Crystal, Space group, System, expt., Functional, Remark, Result
Mg2ClBr3, P2/m, "sheet, 2 layers", -, HSE06@PBE, -, VBM depth below vacuum 8.12 eV
NbVN2, P3m1, "(11-20) slab, 7.8 Å film", -, WC, -, vacuum work function 3.76 eV
Hf2NbN3, P-3m1, "Nb-site Ta, 1 in 4", -, GGA-PBE, -, lattice parameter a 3.179 Å; cell length c 7.791 Å; average bond length at the dopant site (6 nearest neighbors) 2.215 Å; atomic volume change ΔΩ/Ω0 -0.074 %
SrZnPF, P4/nmm, "(100) slab, 4.0 Å film", -, vdW-DF2, doubtful: it includes the strain energy of another functional's geometry, surface energy γ 0.79 J m-2
Janus SnSSe, P3m1, -, "SnSSe (alloy, P-3m1): band gap 1.59 eV (nanostructure, diffuse reflectance)", PBE0@PBE, -, calculated E_gap 2.09 eV
FeCo2, P-3m1, "(0001) slab, 12.3 Å film", -, GGA-PBE, -, surface energy γ 2.24 J m-2
CaCO, I4mm, "(100) slab, 3.6 Å film", -, GGA-PBE, -, vacuum work function 3.01 eV
In5P3Sb2, I-4m2, -, -, r²SCANh, -, calculated minimum direct band gap 0.696 eV